MgCdHg2S4 in Cm
functional: SevenNet-l3i5 (machine-learned potential)
remark: without LO-TO splitting
highest phonon wavenumber at q = 0 (without LO–TO splitting): 307 cm⁻¹

Sr2SeH2 in I4/mmm
functional: r2SCAN+D3(BJ)
remark: without LO-TO splitting
highest phonon wavenumber at q = 0 (without LO–TO splitting): 974 cm⁻¹

Ta3Cu in P4/mmm
functional: PET-OMat-S (machine-learned potential)
remark: without LO-TO splitting
highest phonon wavenumber at q = 0 (without LO–TO splitting): 179 cm⁻¹

BaMgCuAs2 in I-4m2
functional: PET-OMAD-S (machine-learned potential)
remark: without LO-TO splitting
highest phonon wavenumber at q = 0 (without LO–TO splitting): 295 cm⁻¹

In2S2Se in Imm2
functional: PET-OMAD-S+D3(BJ) (machine-learned potential)
remark: without LO-TO splitting
highest phonon wavenumber at q = 0 (without LO–TO splitting): 303 cm⁻¹

YAu3P in I4mm
functional: PET-OMAD-S (machine-learned potential)
remark: without LO-TO splitting
highest phonon wavenumber at q = 0 (without LO–TO splitting): 334 cm⁻¹

NbMnGa in I4mm
functional: PET-OMat-S (machine-learned potential)
remark: without LO-TO splitting
highest phonon wavenumber at q = 0 (without LO–TO splitting): 258 cm⁻¹

BaFeO3 in Pm-3m, -2.25% biaxial strain in (001), no Poisson relaxation
functional: BEEF-vdW
remark: without LO-TO splitting
highest phonon wavenumber at q = 0 (without LO–TO splitting): 462 cm⁻¹

AgCd2InS4 in I-42m, under 6 GPa
functional: DFT (PBEsol)
remark: without LO-TO splitting
highest phonon wavenumber at q = 0 (without LO–TO splitting): 343 cm⁻¹

CsNbCl6 (cesium hexachloroniobate(V)) in R-3, under 2 GPa
functional: PET-MAD-S 1.6 (machine-learned potential)
remark: without LO-TO splitting
highest phonon wavenumber at q = 0 (without LO–TO splitting): 366 cm⁻¹

LuHOSe in P21/m
functional: r2SCAN meta-GGA
remark: without LO-TO splitting
highest phonon wavenumber at q = 0 (without LO–TO splitting): 3623 cm⁻¹

Sc5Ru in C2/m
functional: PET-MAD-S 1.6 (machine-learned potential)
remark: without LO-TO splitting
highest phonon wavenumber at q = 0 (without LO–TO splitting): 276 cm⁻¹

Cu2NbAs2 in P-3m1
functional: HSE06 hybrid DFT
remark: without LO-TO splitting
highest phonon wavenumber at q = 0 (without LO–TO splitting): 234 cm⁻¹

In3Al2Sb2As3 in R3m, -1% uniaxial strain along [1-100]
functional: PET-MAD-S 1.6 (machine-learned potential)
remark: without LO-TO splitting
highest phonon wavenumber at q = 0 (without LO–TO splitting): 358 cm⁻¹

Y2ZnIn in P4/mmm
functional: r2SCAN meta-GGA
remark: without LO-TO splitting
highest phonon wavenumber at q = 0 (without LO–TO splitting): 156 cm⁻¹

TiRhCu2 in I4/mmm
functional: DFT (PBEsol)
remark: doubtful: differences from other cells or methods may come from unequal k-meshes, smearings or other settings; without LO-TO splitting
highest phonon wavenumber at q = 0 (without LO–TO splitting): 263 cm⁻¹

Pb2Sn2HgS5 in Cm, +0.75% biaxial strain in the (010) plane
functional: HSE06 hybrid DFT
remark: without LO-TO splitting
highest phonon wavenumber at q = 0 (without LO–TO splitting): 342 cm⁻¹

Cd2HgTe3 in Cmc21
functional: DFT (PBEsol)
remark: without LO-TO splitting
highest phonon wavenumber at q = 0 (without LO–TO splitting): 152 cm⁻¹

Fr2AsOCl4F in I4mm, under uniaxial strain of -2.4% in the [001] direction
functional: DFT (PBEsol)
remark: without LO-TO splitting
highest phonon wavenumber at q = 0 (without LO–TO splitting): 836 cm⁻¹

CaCuO2 in P4/mmm
functional: DFT-LDA
remark: without LO-TO splitting
highest phonon wavenumber at q = 0 (without LO–TO splitting): 630 cm⁻¹
observed: CaCuO2 (infinite-layer, P4/mmm): highest zone-centre phonon 573 cm⁻¹ (film, 300 K, infrared reflectivity)

RbLiSO4 (rubidium lithium sulfate) in F-43m
functional: DFT (PBEsol)
remark: without LO-TO splitting
highest phonon wavenumber at q = 0 (without LO–TO splitting): 1117 cm⁻¹

SrPt3Ga2 in P6/mmm
functional: DFT (PBEsol)
remark: without LO-TO splitting
highest phonon wavenumber at q = 0 (without LO–TO splitting): 243 cm⁻¹

Sc3AlN4 in Pm-3m
functional: DFT (PBEsol)
remark: without LO-TO splitting
highest phonon wavenumber at q = 0 (without LO–TO splitting): 560 cm⁻¹

Sc3PtZn2 in P-3m1
functional: DFT (PBEsol)
remark: without LO-TO splitting
highest phonon wavenumber at q = 0 (without LO–TO splitting): 249 cm⁻¹

Ca4Si2Se7S in Pm, +0.8% (100) biaxial strain
functional: DFT (PBEsol)
remark: without LO-TO splitting
highest phonon wavenumber at q = 0 (without LO–TO splitting): 471 cm⁻¹

MgGa2PbN4 in I-42m, on the lattice of MgGa2SnN4
functional: PET-OMAD-S (machine-learned potential)
remark: without LO-TO splitting
highest phonon wavenumber at q = 0 (without LO–TO splitting): 629 cm⁻¹

Ba3TiSe5 in I4/mcm
functional: MACE-MPA-0+D3(BJ) (machine-learned potential)
remark: without LO-TO splitting
highest phonon wavenumber at q = 0 (without LO–TO splitting): 356 cm⁻¹

NaLiBe2Sb2 in P-3m1, +1.2% uniaxial strain along [11-20]
functional: HSE06 hybrid DFT
remark: without LO-TO splitting
highest phonon wavenumber at q = 0 (without LO–TO splitting): 497 cm⁻¹

MgCdTe2 in P-4m2, under 1.5 GPa
functional: DFT (PBEsol)
remark: without LO-TO splitting
highest phonon wavenumber at q = 0 (without LO–TO splitting): 267 cm⁻¹

ZrTiPbN2 in Cmcm
functional: HSE06 hybrid DFT
remark: without LO-TO splitting
highest phonon wavenumber at q = 0 (without LO–TO splitting): 841 cm⁻¹

Hf2Ti2CN in Pm
functional: PET-OMat-S (machine-learned potential)
remark: without LO-TO splitting
highest phonon wavenumber at q = 0 (without LO–TO splitting): 628 cm⁻¹

GaB3As3Sb in P3m1
functional: DFT-LDA
remark: without LO-TO splitting
highest phonon wavenumber at q = 0 (without LO–TO splitting): 668 cm⁻¹